Compound & Symmetry & Case & Method & Calculated minimum direct band gap [eV] & measured \\
\hline
monoclinic ZrO2 & P21/c & -1.2% uniaxial strain along [010] & hybrid DFT (HSE06) & 5.323 & unstrained ZrO2 (monoclinic, P21/c): smallest direct gap 5.3 eV (electron energy loss spectroscopy) \\
trigonal In$_{2}$Al$_{2}$PSb$_{3}$ & P3m1, no. 156 & on the lattice of In2Ga2PSb3 & hybrid DFT (HSE06) & 0.260 & - \\
stannite-type Cu$_{2}$ZnSiTe$_{4}$ & - & - & hybrid DFT (HSE06) & 1.159 & band gap 1.47 eV (stannite, 300 K, direct) \\
α-Si3N4 & P31c & +3% biaxial strain in the (11-20) plane & hybrid DFT (HSE06) & 6.143 & unstrained Si3N4 (P31c): optical gap 5.6 eV (powder, diffuse reflectance edge) \\